First-principles data

- SrSbBiO$_{6}$ [P312, #149], under uniaxial strain of +3% in the [11$\bar{2}$0] direction: GGA-PBEsol (remark: without LO-TO splitting) maximum zone-center phonon frequency (no LO-TO splitting) 612 cm-1
- BaRuP [P4/nmm, #129]: AM05 (remark: without LO-TO splitting) maximum zone-center phonon frequency (no LO-TO splitting) 371 cm-1
- powellite (calcium molybdate), +1% equibiaxial strain in (110): GGA-PBEsol (remark: without LO-TO splitting) maximum zone-center phonon frequency (no LO-TO splitting) 877 cm-1; vs lab value: unstrained CaMoO4 (I41/a): highest zone-centre phonon 877 cm⁻¹ (Raman spectroscopy)
- FeS [P63/mmc]: r²SCAN (remark: without LO-TO splitting) maximum zone-center phonon frequency (no LO-TO splitting) 359 cm-1
- scandium disilicide (ScSi$_{2}$) [P6/mmm, #191]: PBEsol+U (remark: without LO-TO splitting) maximum zone-center phonon frequency (no LO-TO splitting) 454 cm-1
- Nb4Rh4Sn3Sb [P-43m], +1% biaxial strain in the (111) plane, other dimensions held: PET-OMat-S (machine-learned potential) (remark: without LO-TO splitting) maximum zone-center phonon frequency (no LO-TO splitting) 216 cm-1
- TaSnSe$_{2}$ [P$\bar{6}$m2, #187], under uniaxial strain of -0.75% in the [1$\bar{1}$00] direction: GGA-PBEsol (remark: without LO-TO splitting) maximum zone-center phonon frequency (no LO-TO splitting) 283 cm-1
- V$_{4}$Cr [I4/m, #87]: PET-OMat-S (machine-learned potential) (remark: without LO-TO splitting) maximum zone-center phonon frequency (no LO-TO splitting) 265 cm-1
- tetragonal LaScCu2O2Te2 [P4mm]: HSE (remark: without LO-TO splitting) maximum zone-center phonon frequency (no LO-TO splitting) 456 cm-1
- Mg$_{2}$HgI$_{4}$ [R$\bar{3}$m, #166]: LDA (remark: without LO-TO splitting) maximum zone-center phonon frequency (no LO-TO splitting) 309 cm-1
- K$_{2}$Li$_{4}$BiAs [Pmm2, #25]: GGA-PBEsol (remark: without LO-TO splitting) maximum zone-center phonon frequency (no LO-TO splitting) 422 cm-1
- Ba6PtAg [Amm2]: GGA-PBEsol (remark: without LO-TO splitting) maximum zone-center phonon frequency (no LO-TO splitting) 97 cm-1
- Zn$_{6}$S$_{3}$Se$_{2}$Te [P3m1, #156]: SevenNet-l3i5+D3(BJ) (machine-learned potential) (remark: without LO-TO splitting) maximum zone-center phonon frequency (no LO-TO splitting) 315 cm-1
- LuInV$_{2}$O$_{8}$ [I$\bar{4}$m2, #119]: GGA-PBEsol (remark: without LO-TO splitting) maximum zone-center phonon frequency (no LO-TO splitting) 917 cm-1
- SnSi4Ge2C [Cm], -3% biaxial strain in the (001) plane: GGA-PBEsol (remark: without LO-TO splitting) maximum zone-center phonon frequency (no LO-TO splitting) 755 cm-1
- Hg$_{2}$Mg$_{3}$S$_{5}$ [R3m, #160]: GGA-PBEsol (remark: without LO-TO splitting) maximum zone-center phonon frequency (no LO-TO splitting) 379 cm-1